Simulation summary

crystal & symmetry & case & method & remark & result & measured \\
\hline
Al$_4$Y & Cmmm, no. 65 & - & r²SCAN & - & enthalpy of formation -0.3 eV/atom & - \\
Cs$_2$Al$_2$O$_9$P$_2$ & P$\bar{1}$, no. 2 & - & r²SCAN & - & enthalpy of formation -2.8 eV/atom & - \\
La$_2$SrO$_4$ & Fd$\bar{3}$m, no. 227 & - & r²SCAN & - & magnetization M 0.0 μB/atom & - \\
silver thioarsenate (Ag$_3$AsS$_4$) & Pmn2$_1$, no. 31 & - & r²SCAN & - & ρ 4.84 g/cc; signed distance to the hull of all other phases (positive above) -2 meV atom⁻¹; energy of cohesion 3.06 eV/atom & - \\
3R-tantalum carbosulfide & - & - & r2SCAN+rVV10 & - & cell volume per atom 16 A^3/atom & - \\
SmNi2B2 & #15 & - & r²SCAN & 4f moments left out & magnetization M 0.0 μB/atom & - \\
In$_2$BaTe$_4$(2 1 1) surface & P4/nbm, no. 125 & - & r2SCAN+rVV10 & - & specific surface energy 0.4 J/m^2 & - \\
HfSr$_2$SiO$_6$ & Fm$\bar{3}$m, no. 225 & - & r2SCAN+rVV10 & - & E$_{ST}$(h⁺) 0.23 eV; position of the hole polaron level relative to the valence band edge 1.21 eV & - \\
Cs2Pt4AuP2 & Cmmm & - & r2SCAN+rVV10 & - & cell volume per atom 24 A^3/atom & - \\
NiAs-type scandium monotelluride(10$\bar{1}$2) surface & P6$_3$/mmc, no. 194 & - & GGA-PBE & - & specific surface energy 0.6 J/m^2 & - \\
SrHfS3 & Pm-3m & - & HSE & - & theoretical E$_g$^dir 1.99 eV & - \\
hBN with C on B(0,-1) B(1,1) N(-1,-2) N(0,0) and O on N(-1,0) and Be on B(-1,0) & - & - & ΔSCF with r2SCAN & - & ΔE (ground state → triplet) 2.81 eV & - \\
SnIn$_6$Rh$_3$ & R$\bar{3}$m, no. 166 & - & r²SCAN & - & enthalpy of formation -0.4 eV/atom & - \\
rubidium germanium chloride (RbGeCl$_3$) & R3m, no. 160 & - & r2SCAN+rVV10 & - & ρ 2.98 g/cc; signed distance to the hull of all other phases (positive above) 36 meV atom⁻¹; energy of cohesion 3.29 eV/atom & - \\
ThNF & R-3m & - & r2SCAN+D4 & - & enthalpy of formation -3.2 eV/atom & - \\
Ho3Ni3C2 & Imm2 & - & r²SCAN & - & ρ 9.13 g/cc; signed distance to the hull of all other phases (positive above) 99 meV atom⁻¹; density of states at the Fermi energy 0.46 per eV per atom & - \\
Cu: the Cu(111) surface with 1 O and 1 Si added, structure 3741f5 & - & - & PBEsol & - & energy relative to the starting structure -0.25 eV & - \\
BP, doped with 10^17 cm⁻³ Be, grown at 1100 °C with anion share 0.5 & - & - & r2SCAN & - & log₁₀ of the valence-band hole concentration in cm⁻³ 16.94; E$_A$ − E$_V$ 0.0727 eV; thermodynamic supersaturation -0.720 eV & - \\
LiInF4 & Pbcn & - & r2SCAN+rVV10 & - & electron effective mass for density of states calculations 0.58 m₀; electron effective mass in the lightest direction 0.57 m₀; heaviest principal electron mass 0.60 m₀; energy of the next band above the CBM at the same k-point, relative to the CBM 0.99 eV; m*$_{DOS}$,h 10.72 m₀; hole effective mass in the lightest direction 4.15 m₀ & - \\
D8m pentatungsten trisilicide & - & - & r²SCAN & - & ρ 14.58 g/cc; signed distance to the hull of all other phases (positive above) 20 meV atom⁻¹; energy of cohesion 6.89 eV/atom; density of states at the Fermi energy 0.46 per eV per atom & density 14.4 g/cm³ (298 K) \\
Cu$_4$Nb$_5$Si$_4$ & I4/m, no. 87 & - & r²SCAN & - & ρ 7.42 g/cc; signed distance to the hull of all other phases (positive above) -13 meV atom⁻¹; energy of cohesion 5.65 eV/atom; density of states at the Fermi energy 0.28 per eV per atom & - \\
CdZn25OS25 & #146 & - & HSE & - & theoretical energy gap 3.0 eV & - \\
AgPdZr & I4mm, no. 107 & - & r²SCAN & - & cell volume per atom 18 A^3/atom & - \\
(111)-oriented silicon with a mixed monolayer (⅓ NC, ⅔ Cl) under an applied strain of −1% & - & - & GGA-PBEsol & - & grafting energy E$_{graft}$ -0.519 eV per site & - \\
CuZr$_2$Sb$_3$ & P$\bar{4}$m2, no. 115 & - & r²SCAN & - & magnetization M 0.0 μB/atom & - \\
As2NdNi2 & No. 62 & ISPIN = 1 & r²SCAN & - & enthalpy of formation -0.9 eV/atom & - \\
Pt2InSn2 & P63/mmc & - & r²SCAN & - & magnetization M 0.0 μB/atom & - \\
potassium hexafluoropalladate(IV) (K$_2$PdF$_6$) & P$\bar{3}$m1, no. 164 & - & r2SCAN+rVV10 & - & cell volume per atom 14 A^3/atom & volume 14.68 Å³/atom (diffraction) \\
BaBr$_2$·2H$_2$O & P4/nmm, no. 129 & - & r²SCAN & - & enthalpy of formation -1.5 eV/atom & BaBr2(H2O)2 (C2/c): formation enthalpy -1366.1 kJ/mol (298 K) \\
BiRbO$_2$ & C2/c, no. 15 & - & r²SCAN & - & enthalpy of formation -1.5 eV/atom & - \\
Fe$_2$Gd$_2$I & P$\bar{6}$m2, no. 187 & face: (0 0 1) & r2SCAN, with faces that PET-OMat relaxed and DFT didn't & - & E$_{form}$ (5 nm NP, MLFF-only slab relaxation) -0.376 eV/atom & - \\
STF-framework SiO$_2$ at a temperature of 330 K and a pressure of 1.5 bar & - & SF$_6$/N$_2$ mixture, 10% SF$_6$ & PBE-D4 & - & selectivity 1300 & - \\